First-principles data

formula  symmetry  system  method  result  expt.
K1 Mo2 O8 Sb1  #2  -  r2SCAN  Bader partial charge averaged over K sites 0.90 e; Bader partial charge averaged over Mo sites 2.76 e; Bader partial charge averaged over Sb sites 2.08 e; Bader partial charge averaged over O sites -1.06 e  -
Mo3 Ru1 V3  #11  99Ru Mössbauer spectrum  r2SCAN  Ru Mössbauer isomer shift with respect to ruthenium metal 0.18 mm/s; signed quadrupole coupling constant (QCC) of Ru -0.07 mm/s; electric field gradient (EFG) Vzz at ruthenium nuclei -0.88 ×10²¹ V/m²; ruthenium electric field gradient (EFG) asymmetry parameter 0.17  -
Ge4 Ir5 Sr2  #69  -  r2SCAN  E_form -0.59 eV per atom  -
F5 S1 V1 Zn1  #2  -  r2SCAN+U  electron effective mass along [110] 2.5 m₀  -
V1 Zn3  #123  -  r2SCAN  average QTAIM atomic volume of V 11.7 Å^3; average QTAIM atomic volume of Zn 14.6 Å^3  -
cubic BaZrO3  #221  -  r2SCAN  K/μ 1.63; longitudinal elastic wave velocity (vl) 6.94 km/s; transverse acoustic velocity 4.04 km/s; average speed of sound 4.48 km/s; Debye temperature 542 K; glass limit of κ_lat 1.4 W m⁻¹ K⁻¹  Debye temperature 544 K (from elastic constants, ultrasonic pulse echo)
Al4 Mn1 Ni3  #47  -  r2SCAN  resistivity–mean free path product along the worst axis 37.2 ×10⁻¹⁶ Ω m²  -
La1 Nb8 O14  #55  -  r2SCAN  net magnetization 0.00 μB/atom  -